Simulation summary

formula, symmetry, system, method, remark, result, expt.
Sn5C4O, Immm, -, r2SCAN+SOC, -, density of states within about 0.2 eV of the Fermi level 0.135 states/eV per atom, -
NbWGe2Si2, C2/m, +0.8% biaxial strain in the (001) plane, r²SCAN, -, longest distance from Nb to its first shell of neighbours 2.742 Å; strain normal to the (001) plane -0.475 %, -
imiterite (Ag2HgS2), -, -, vdW-DF, -, volume 22.9 Å³/atom, volume 20.34 Å³/atom (diffraction)
LaPd2Al2, P4/nmm, (001) in-plane biaxial strain of +0.5%, GGA-PBEsol, -, lattice constant a 4.410 Å; lattice constant c 9.915 Å; density 6.986 g/cm³; mean distance to the nearest neighbour 2.661 Å; shortest distance from Al to its first shell of neighbours 2.479 Å; longest distance from Al to its first shell of neighbours 2.543 Å, "unstrained LaPd2Al2 (tetragonal CaBe2Ge2 type, P4/nmm): a = 4.439, c = 9.915 Å (powder X-ray diffraction)"
pyrochlore La2Zr2O7, -, -, r²SCAN, -, mean electron mass 1.09 m_e, -
MnSiAl2, I4/mmm, -, HSE12s, -, net moment 0.97 μB/atom, -
C3H5AuFN, P21/m, -, rVV10, -, hole mass (harmonic mean over directions) 2.180 m_e, -
Co3CuAl3, R3m, +3% uniaxial strain parallel to [0001], PET-OMat-S (machine-learned potential), -, "energy relative to the unstrained cell 7.286 meV/atom; uniaxial stress, positive in tension 5.972 GPa", -
Ag2InF5, Cmcm, -, r²SCAN, doubtful, hole mass (harmonic mean over directions) 3.719 m_e, -
CoNi2Zn, P4/mmm, -, WC, -, net moment 0.63 μB/atom, -
PtPd2Cu9, P4/mmm, -, EAM (force field), -, shear modulus (Hill average) 38.58 GPa; Young's modulus (Hill average) 104.9 GPa; elastic constant C11 148.4 GPa; elastic constant C12 115.5 GPa; elastic constant C13 112.0 GPa; elastic constant C33 147.7 GPa, -
Mn2OsSi, F-43m, -, WC, -, density of states within about 0.2 eV of the Fermi level 0.346 states/eV per atom; mean Fermi velocity 2.425 10⁵ m/s; spin polarisation near the Fermi level 70.51 %; largest spin moment on one atom 2.419 μB, -